DFT results

Crystal  Symmetry  System  experimental value  Method  Remark  Calculated direct band gap [eV]
Ca2HfPbO6(010) slab  P21/c, #14  8.7 Å thick film  -  HSE  -  3.224
Cu2GeO3(010) slab  Cc, #9  15.9 Å thick film  -  WC  doubtful: the cells may differ in a second way, such as a distortion that only some of them made, so their differences needn't come from the stated change  0.316
In2TeSe  P-3m1  -  -  GW (G0W0 from HSE06)  -  1.199
Bi2Si2O7  C2/m  -  -  HSE  -  3.551
AlB3N4(11-20) slab  R3m, #160  5.4 Å thick film  -  GGA-PBEsol  -  3.033
Gd2S3-type Sc2O3  -  -  Sc2O3 (Ia-3): band gap 6.3 eV  HISS  -  4.860
Pb2SeTe  I41/amd  (100) surface, 6.3 Å film  bulk PbSe0.5Te0.5 (alloy, Fm-3m): band gap 0.3 eV (300 K, optical gap)  HSE  -  1.679
Ag2SiSe3(100) slab  Cmc21, #36  6.0 Å thick film  -  revTPSS  -  1.797
Na2HgSnSe4  I-4, #82  -  -  r²SCAN+D3(BJ)  -  1.531
InSnBr3  R-3, #148  -  -  HSE12s  -  2.514
ordered AlP0.6As0.4(010) slab  Cm, #8  5.9 Å thick film  -  HISS  -  1.435
YInSe2(11-20) slab  R3m, #160  4.0 Å thick film  -  HSE  -  2.800